Calculated properties

- Li8Th3ZrTe12 (C2, no. 5): r2SCAN meta-GGA volume 29 Å³ per atom
- C40 HfSn2: HSE06 hybrid DFT volume 22 Å³ per atom
- CuZn7Ge7TaO24 (P1, no. 1): r2SCANh volume 9 Å³ per atom
- Ti5Re23Cu (Cm, no. 8), nonmagnetic calculation: r2SCAN meta-GGA volume 15 Å³ per atom
- Sr2B2O5 (P-1, no. 2): r2SCAN meta-GGA volume 14 Å³ per atom [experimental value: Sr2B2O5 (P21/c): volume 13.56 Å³/atom (diffraction)]
- Dy3Os4Zn5Al7 (P63/mmc): r2SCAN meta-GGA volume 17 Å³ per atom
- Co4Mn3CrS8 (P-4, no. 81): r2SCAN meta-GGA volume 19 Å³ per atom
- LaSiC6 (P6/mmm, no. 191): r2SCAN+D4 volume 12 Å³ per atom
- Cd14GeTe16 (P-42m, no. 111): r2SCAN+rVV10 volume 35 Å³ per atom
- Ni26Pt5AuSnGe30B (Pm): r2SCAN meta-GGA volume 14 Å³ per atom
- Bi4Se3S3 (Pmc21, no. 26): r2SCAN+rVV10 volume 27 Å³ per atom
- Ba3Sr4Ge13 (P21/m): r2SCAN meta-GGA volume 27 Å³ per atom
- MgZnAl2As2Te2 (P-421m, no. 113): r2SCAN meta-GGA volume 27 Å³ per atom
- BaLaScOsSiO3 (Pbcm, no. 57): r2SCAN meta-GGA volume 17 Å³ per atom
- HgTiO3 (C2/c, no. 15): r2SCAN meta-GGA volume 14 Å³ per atom
- Ti4N5 (P-1, no. 2): r2SCAN meta-GGA volume 10 Å³ per atom
- MgW2O6 (Pmn21, no. 31): r2SCAN+U volume 12 Å³ per atom
- W3TeS5 (Pnma, no. 62): r2SCAN meta-GGA volume 21 Å³ per atom
- Sc2Cr2GeO11 (R-3): r2SCAN+rVV10 volume 15 Å³ per atom
- Li2ZrO3 (Fddd): r2SCAN meta-GGA volume 10 Å³ per atom
- YSc2O4 (Cmcm): r2SCAN meta-GGA volume 12 Å³ per atom
- ZrNbSe (P4/nmm): r2SCAN meta-GGA volume 21 Å³ per atom
- Zr5Ge3 (P63/mcm): r2SCAN meta-GGA volume 20 Å³ per atom
- Cs2CaCl4 (I4/mmm, no. 139): r2SCAN meta-GGA volume 36 Å³ per atom